| crystal | space group | functional | result | expt. |
|---|---|---|---|---|
| BaMgGa2Al2 | P-3m1 | DFT (r2SCAN) | quadrupole coupling size (Mg) 0.328 MHz; highest NQR line (Mg) 0.098 MHz; field gradient Vzz (Ga) 3.75 ×10²¹ V/m²; field gradient's asymmetry (Ga) 0.00; quadrupole coupling size (Ga) 15.5 MHz; highest NQR line (Ga) 7.76 MHz | - |
| Rb2In7Bi | P-4m2 | DFT (r2SCAN) | quadrupole coupling size (Bi) 410 MHz; highest NQR line (Bi) 68.4 MHz | - |
| BaSrIrSi | R3m | r2SCAN+rVV10 | quadrupole coupling size (Sr) 26.0 MHz; highest NQR line (Sr) 4.34 MHz; field gradient Vzz (Si) 4.02 ×10²¹ V/m²; field gradient's asymmetry (Si) 0.00 | - |
| Cu2OCl2 | Fddd | r2SCAN+U | quadrupole coupling size (O) 1.66 MHz; highest NQR line (O) 0.465 MHz; field gradient Vzz (Cl) -12.2 ×10²¹ V/m²; field gradient's asymmetry (Cl) 0.10; quadrupole coupling size (Cl) 24.1 MHz; highest NQR line (Cl) 12.1 MHz | - |
| Zr2PdSb | P2_1/m | DFT (r2SCAN) | quadrupole coupling size (Sb) 54.5 MHz; highest NQR line (Sb) 15.3 MHz | - |
| K3Ca2VF9 | P-3m1 | r2SCAN+U | quadrupole coupling size (V) 0.186 MHz; highest NQR line (V) 0.040 MHz | - |
| Ti6MnAl2 | P-62m | DFT (r2SCAN) | quadrupole coupling size (Al) 10.9 MHz; highest NQR line (Al) 3.27 MHz | - |
| KGe3AsP2 | Pmc21 | r2SCAN+rVV10 | quadrupole coupling size (As) 54.4 MHz; highest NQR line (As) 28.1 MHz | - |
| Hf3Pd4Bi2Sb2 | I-42m | DFT (r2SCAN) | quadrupole coupling size (Sb) 99.1 MHz; highest NQR line (Sb) 29.7 MHz | - |
| CrMnZn | Imm2 | DFT (r2SCAN) | quadrupole coupling size (Mn) 10.8 MHz; highest NQR line (Mn) 3.05 MHz; field gradient Vzz (Zn) -3.87 ×10²¹ V/m²; field gradient's asymmetry (Zn) 0.15; quadrupole coupling size (Zn) 11.4 MHz; highest NQR line (Zn) 3.41 MHz | - |
| Sc2Pt2In | Immm | DFT (r2SCAN) | quadrupole coupling size (In) 424 MHz; highest NQR line (In) 69.5 MHz | - |
| Rb3K2CuAs2 | R-3m | r2SCAN+rVV10 | quadrupole coupling size (Cu) 52.2 MHz; highest NQR line (Cu) 26.1 MHz; field gradient Vzz (As) -0.062 ×10²¹ V/m²; field gradient's asymmetry (As) 0.00; quadrupole coupling size (As) 0.465 MHz; highest NQR line (As) 0.232 MHz | - |
| La2Pt3CuSb4 | P-4m2 | DFT (r2SCAN) | quadrupole coupling size (Cu) 9.79 MHz; highest NQR line (Cu) 4.90 MHz | - |
| NbNiIrGa | I-4m2 | DFT (r2SCAN) | quadrupole coupling size (Ni) 19.4 MHz; highest NQR line (Ni) 9.69 MHz; field gradient Vzz (Ga) 4.87 ×10²¹ V/m²; field gradient's asymmetry (Ga) 0.00; quadrupole coupling size (Ga) 20.2 MHz; highest NQR line (Ga) 10.1 MHz | - |
| SrAg6Sb2 | P4/mmm | DFT (r2SCAN) | quadrupole coupling size (Sb) 353 MHz; highest NQR line (Sb) 106 MHz | - |
| diopside (CaMgSi2O6) | C2/c | DFT (r2SCAN) | quadrupole coupling size (Mg) 1.66 MHz; highest NQR line (Mg) 0.450 MHz; field gradient Vzz (Si) -4.79 ×10²¹ V/m²; field gradient's asymmetry (Si) 0.48 | quadrupole coupling 2.1 MHz (for Mg, for ²⁵Mg, by magic-angle-spinning NMR, on a powder) |
| NbPtGa | P-6m2 | DFT (r2SCAN) | quadrupole coupling size (Ga) 26.5 MHz; highest NQR line (Ga) 13.3 MHz | - |
| CsV2SbO8 | P-3 | DFT (r2SCAN) | quadrupole coupling size (V) 2.55 MHz; highest NQR line (V) 0.546 MHz; field gradient Vzz (Sb) -0.44 ×10²¹ V/m²; field gradient's asymmetry (Sb) 0.00; quadrupole coupling size (Sb) 5.78 MHz; highest NQR line (Sb) 1.74 MHz | - |
| La3NiWO6S3 | P6_3/m | DFT (r2SCAN) | quadrupole coupling size (Ni) 3.56 MHz; highest NQR line (Ni) 1.78 MHz; field gradient Vzz (W) -48.4 ×10²¹ V/m²; field gradient's asymmetry (W) 0.00; field gradient Vzz (O) 3.70 ×10²¹ V/m²; field gradient's asymmetry (O) 0.94 | - |
| SrCoNiAs2 | I-4m2 | DFT (r2SCAN) | quadrupole coupling size (Co) 30.4 MHz; highest NQR line (Co) 6.52 MHz; field gradient Vzz (Ni) -1.83 ×10²¹ V/m²; field gradient's asymmetry (Ni) 0.00; quadrupole coupling size (Ni) 7.15 MHz; highest NQR line (Ni) 3.58 MHz | - |
| CsRbNaF3 | P2_1/m | DFT (r2SCAN) | quadrupole coupling size (Rb) 4.71 MHz; highest NQR line (Rb) 2.47 MHz; field gradient Vzz (Na) -0.45 ×10²¹ V/m²; field gradient's asymmetry (Na) 0.69; quadrupole coupling size (Na) 1.14 MHz; highest NQR line (Na) 0.615 MHz | - |
| ScHfIr | Pnma | DFT (r2SCAN) | quadrupole coupling size (Hf) 536 MHz; highest NQR line (Hf) 108 MHz | - |
| BaRuAs | P4/nmm | r2SCAN+rVV10 | quadrupole coupling size (Ru) 36.8 MHz; highest NQR line (Ru) 11.0 MHz; field gradient Vzz (As) -2.24 ×10²¹ V/m²; field gradient's asymmetry (As) 0.00; quadrupole coupling size (As) 16.8 MHz; highest NQR line (As) 8.42 MHz | - |
| Rb2KZnBr5 | I4/mcm | r2SCAN+rVV10 | quadrupole coupling size (K) 0.807 MHz; highest NQR line (K) 0.404 MHz; field gradient Vzz (Zn) -0.68 ×10²¹ V/m²; field gradient's asymmetry (Zn) 0.00; quadrupole coupling size (Zn) 2.00 MHz; highest NQR line (Zn) 0.599 MHz | - |
| C16H13Br2NO | P2_1/m | r2SCAN+rVV10 | quadrupole coupling size (N) 3.59 MHz; highest NQR line (N) 2.69 MHz | - |
| Sr2SF2 | P-3m1 | DFT (r2SCAN) | quadrupole coupling size (S) 2.16 MHz; highest NQR line (S) 1.08 MHz; field gradient Vzz (F) -0.92 ×10²¹ V/m²; field gradient's asymmetry (F) 0.00 | - |
| ScNb2Mn9 | C2/m | DFT (r2SCAN) | quadrupole coupling size (Nb) 15.0 MHz; highest NQR line (Nb) 2.33 MHz | - |
| Ba2PdCu | P21/m | DFT (r2SCAN) | quadrupole coupling size (Cu) 25.7 MHz; highest NQR line (Cu) 13.8 MHz | - |
| TiRh6Ga | P4/mmm | DFT (r2SCAN) | quadrupole coupling size (Ga) 2.58 MHz; highest NQR line (Ga) 1.29 MHz | - |
| KBiP2S7 | P2_1/c | r2SCAN+rVV10 | quadrupole coupling size (Bi) 106 MHz; highest NQR line (Bi) 17.1 MHz | - |
| MgThUO6 | P-31c | DFT (r2SCAN) | quadrupole coupling size (Th) 731 MHz; highest NQR line (Th) 219 MHz; field gradient Vzz (U) 23.7 ×10²¹ V/m²; field gradient's asymmetry (U) 0.00; field gradient Vzz (O) -1.34 ×10²¹ V/m²; field gradient's asymmetry (O) 0.81 | - |
| RbNaAl2Cl8 | R-3 | r2SCAN+rVV10 | quadrupole coupling size (Na) 0.208 MHz; highest NQR line (Na) 0.104 MHz; field gradient Vzz (Al) -0.036 ×10²¹ V/m²; field gradient's asymmetry (Al) 0.00; quadrupole coupling size (Al) 0.128 MHz; highest NQR line (Al) 0.038 MHz | - |